Computed values

crystal & space group & method & remark & result & experiment \\
\hline
Bi1 Sb1 Sr1 Zn1 & I4/mmm, No. 139 & r2SCAN+rVV10 & metallic, and in good metals electrons carry most of the heat & B/G ratio 1.67; longitudinal speed of sound 3.28 km s⁻¹; transverse sound velocity 1.90 km s⁻¹; average speed of sound 2.10 km s⁻¹; Debye temperature θD 205 K; minimal lattice thermal conductivity (k_min) 0.42 W/m·K & - \\
Ca1 In9 Sc2 & P4/mmm, No. 123 & r2SCAN & - & shear modulus 24.9 GPa; E-modulus 64.9 GPa; lateral contraction ratio ν 0.30; mass per unit volume 6.82 g/cm3; bulk modulus 54.7 GPa; universal elastic anisotropy (AU) 0.02 & - \\
Mg1 Rh5 Si2 Y2 & P4/mbm, No. 127 & r2SCAN & - & average Bader charge of Y 1.73 e; average Bader charge of Mg 1.56 e; average Bader charge of Rh -1.27 e; average Bader charge of Si 0.66 e & - \\
Ba2 O1 Te1 & Cmcm, No. 63 & r2SCAN+rVV10 shifted to the HSE06 gap & - & calculated absorption edge offset above Eg 0.14 eV; lowest photon energy with direct absorption coefficient α_dir ≥ 10 μm⁻¹ 3.66 eV; α at 589 nm (direct transitions only) 0.00 per μm; ideal solar cell efficiency for a 0.5 μm thick absorber with direct absorption only 10.0 % & - \\
Magnéli phase V₆O₁₁ & - & r2SCAN+U & - & stiffness matrix element C44 86.9 GPa; stiffness matrix element C55 98.4 GPa; stiffness matrix element C66 106 GPa; stiffness matrix element C14 -15.6 GPa; stiffness matrix element C15 -17.2 GPa; stiffness matrix element C16 -17.2 GPa & - \\
Nb3 P1 Te3 & P6₃/m, No. 176 & r2SCAN & - & ⟨V_Bader⟩(Nb) 15.1 Å^3; ⟨V_Bader⟩(P) 20.2 Å^3; ⟨V_Bader⟩(Te) 32.1 Å^3 & - \\
Cu1 Rb2 Ta1 Te4 & Fddd, No. 70 & r2SCAN+rVV10 & - & Te 5s orbital occupancy per atom 1.8; normalized first moment of the occupied Te 5s projected density of states about the VBM -10.92 eV; Te 5p orbital occupancy per atom 4.6; normalized first moment of the occupied Te 5p projected density of states about the VBM -2.43 eV & - \\
Bi2 Ir1 & Pnnm, No. 58 & r2SCAN+rVV10 & - & bare plasma frequency ωpl 4.01 eV; rms Fermi velocity ⟨v_F²⟩^(1/2) 6.56 ×10⁵ m/s; ρλ 20.9 ×10⁻¹⁶ Ω m²; smallest intraband plasma frequency 3.43 eV; maximum Drude plasma frequency 4.45 eV; resistivity scaling figure of merit ρλ for the best axis 16.7 ×10⁻¹⁶ Ω m² & - \\
Ba1 Ge2 Sr1 Zn2 & P3̄m1, No. 164 & r2SCAN & - & imaginary part of the interband dielectric function at 3 eV 11; imaginary part of the interband dielectric function at 5 eV 7.2 & - \\
Hf4 In3 Ti1 & P4/mmm, No. 123 & r2SCAN & - & Hf 5d partial density of states at the Fermi level per eV per Hf atom 1.14; Ti 3d partial density of states at the Fermi level per eV per Ti atom 0.96; In 5s partial density of states at the Fermi level per eV per In atom 0.027; In 5p partial density of states at the Fermi level per eV per In atom 0.31 & - \\
Rb2BeSiSe4 & Fddd & r2SCAN + SOC & - & valence-band spin splitting Δv 0.00 meV; linear spin-splitting coefficient for holes 0.00 eV Å; magnitude of the conduction-band spin splitting 0.00 meV; spin-splitting coefficient αCB 0.00 eV Å & - \\
ErNbO4 & C2/c & r2SCAN & - & me* 2.00 m_e & - \\
Y3MgC3 & Pmma & r2SCAN+rVV10 & - & B0 72 GPa & - \\
Ag4 B9 Se9 & P1̄, No. 2 & r2SCAN & - & r²SCAN bandgap excluding SOC 1.21 eV & - \\
BiInSn2Te5 & Cmc21 & r2SCAN+rVV10 shifted to the HSE06 gap & - & index of refraction along a at a wavelength of 589 nm 5.59; refractive index n along [010] at λ = 589 nm 5.64; real part of the refractive index for E ∥ c at 589 nm 5.16 & - \\
Sr2Au7Zn12 & P-6 & r2SCAN & - & ⟨V_Bader⟩(Sr) 18.5 Å^3; ⟨V_Bader⟩(Au) 24.3 Å^3; ⟨V_Bader⟩(Zn) 14.2 Å^3 & - \\
Ir3 Mg2 Sn1 & Cmmm, No. 65 & r2SCAN & - & stiffness matrix element C11 323 GPa; stiffness matrix element C12 86.2 GPa; stiffness matrix element C13 130 GPa; stiffness matrix element C22 317 GPa; stiffness matrix element C23 131 GPa; stiffness matrix element C33 285 GPa & - \\
Ag1 Pd14 Zn1 & Amm2, No. 38 & r2SCAN & - & average Bader charge of Pd -0.05 e; average Bader charge of Ag 0.10 e; average Bader charge of Zn 0.58 e & - \\
Sc2ZnB2 & Cmmm & r2SCAN & - & Sc 3d orbital occupancy per atom 1.9; Sc 3d-band center vs. EF (occupied states) -1.94 eV; Zn 3d orbital occupancy per atom 9.9; Zn 3d-band center vs. EF (occupied states) -7.15 eV; B 2p orbital occupancy per atom 2.7; B 2p-band center vs. EF (occupied states) -3.38 eV & - \\
Bi2 P1 Sc4 Se1 & P2/m, No. 10 & r2SCAN & - & Sc 3d partial density of states at the Fermi level per eV per Sc atom 0.62; Bi 6s partial density of states at the Fermi level per eV per Bi atom 0.003; Bi 6p partial density of states at the Fermi level per eV per Bi atom 0.15; P 3p partial density of states at the Fermi level per eV per P atom 0.057; Se 4p partial density of states at the Fermi level per eV per Se atom 0.045 & - \\
Cl8 Cr1 Na5 & Cmmm, No. 65 & r2SCAN+U+rVV10 & - & me* 17.00 m_e & - \\
Cu2 O5 Ru1 & P4mm, No. 99 & r2SCAN+rVV10 & - & me* 1.10 m_e & - \\
B4 Cu1 Lu2 O10 & P2₁/c, No. 14 & r2SCAN+U & - & absolute value of eQV_zz/h at the copper nucleus 93.0 MHz; highest-frequency Cu NQR line 48.5 MHz & - \\
C₃H₈N₂O₆Zn & P2₁2₁2₁, No. 19 & r2SCAN+rVV10 & - & volume per atom 9.8 Å³/atom & volume 10.02 Å³/atom (120 K, diffraction) \\
C₄H₁₄Br₄N₂Pd & P2₁/c, No. 14 & r2SCAN+rVV10 & - & stiffness matrix element C46 -2.2 GPa & - \\
Hf2 Te4 V1 & C2/m, No. 12 & r2SCAN+rVV10 & metallic, and in good metals electrons carry most of the heat & B/G ratio 1.47; longitudinal speed of sound 3.69 km s⁻¹; transverse sound velocity 2.20 km s⁻¹; average speed of sound 2.44 km s⁻¹; Debye temperature θD 246 K; minimal lattice thermal conductivity (k_min) 0.52 W/m·K & - \\
In3 La4 Ni2 & P2/m, No. 10 & r2SCAN & - & stiffness matrix element C44 33.4 GPa; stiffness matrix element C55 13.9 GPa; stiffness matrix element C66 28.6 GPa; stiffness matrix element C15 7.2 GPa; stiffness matrix element C25 3.0 GPa; stiffness matrix element C35 1.3 GPa & - \\
Ni6Rh5Pt & Immm & r2SCAN & - & ⟨V_Bader⟩(Ni) 10.4 Å^3; ⟨V_Bader⟩(Rh) 14.4 Å^3; ⟨V_Bader⟩(Pt) 16.5 Å^3 & - \\
Ga8 Mn1 Sc2 & P4/mmm, No. 123 & r2SCAN & - & stiffness matrix element C11 157 GPa; stiffness matrix element C12 28.4 GPa; stiffness matrix element C13 57.8 GPa; stiffness matrix element C33 142 GPa; stiffness matrix element C44 46.9 GPa; stiffness matrix element C66 45.1 GPa & - \\
In2 Se3 Sn1 & P2₁/m, No. 11 & r2SCAN+rVV10 & - & calculated lowest direct bandgap 0.63 eV; calculated band gap in the presence of spin-orbit coupling 0.53 eV & - \\
ScHf2Zn & I4/mmm & r2SCAN & - & bare conduction-electron plasma energy Ep 2.64 eV; lowest unscreened intraband plasma energy over electric-field directions 1.64 eV; energy of the lowest plasmon mode 15.17 eV; αs (opaque sample) 42 %; visible light transmittance of a 10 nm film 27 %; spectral width of the hyperbolic regime 0.00 eV & - \\
Al1 Mn1 Ru1 W1 & F4̄3m, No. 216 & r2SCAN & - & DOS at the Fermi level (SOC included) 0.14 per eV per atom; spin-orbit-corrected cohesive energy E_coh 5.39 eV/atom & - \\